Calculated properties

crystal	symmetry	system	theory	remark	result	lab value
intermetallic Ir2Cu2Al3	I4mm, tetragonal	-	HSE	-	formation energy -0.6 eV per atom	-
intermetallic HfMn3Li8	P3m1, trigonal	-	r²SCAN	not the ground state	density of states within about 0.4 eV of the Fermi level 0.606 states/eV per atom; spin polarisation near the Fermi level -32.78 %; largest spin moment on one atom 4.354 μB	-
ordered W0.5Mo0.5S1.5Se0.5	-	2D sheet, uniaxially strained in-plane by +2%, normal to a shortest lattice vector, remaining dimensions unchanged	GGA-PBEsol	-	mean electron effective mass 0.39 electron masses	-
intermetallic Lu4FeCd3	P4/mmm, tetragonal	-	GAM	-	density of states within about 0.2 eV of the Fermi level 0.760 states/eV per atom	-
alpha-GeS	-	-	DFT-LDA	doubtful: it relaxed to a cell whose proportions differ from the given one's by over 8%	formation energy -0.4 eV per atom	formation enthalpy -69 kJ/mol (orthorhombic)
C28H16N2	C2/c, monoclinic	1.5 GPa	HSE06+D3(BJ)	-	volume 9 Å³ per atom	C28H16N2 (C2/c) at ambient pressure: volume 10.38 Å³/atom (190 K, diffraction)
tungsten tantalum vanadium carbide WTa2VC3	R3m, rhombohedral	-	PET-OMat-S (machine-learned potential)	-	volume 12 Å³ per atom	-
intermetallic Hf4Ta4Ti7Mn	P-43m, cubic	-	HSE	doubtful: it includes the strain energy of another functional's geometry	formation energy 0.2 eV per atom	-